Simulation summary

Ti5ZnAl2 [C2/m], Sn substituting for Al, 1 in 8 | vdW-DF2 (remark: doubtful: it includes the strain energy of another functional's geometry) | substitution energy 1.09 eV
NaBC [P63/mmc], (11-20) surface, 5.6 Å film | DFT (LDA) | ionization potential 3.23 eV
C15 ZrIr2 | hybrid DFT (HSE06) | calculated band gap 0.00 eV [experiment: band gap = 0 eV (a metal, no gap)]
Ta2PtAl3 [R-3m] | vdW-DF3-opt1 | density of states within about 0.4 eV of the Fermi level 0.481 states/eV per atom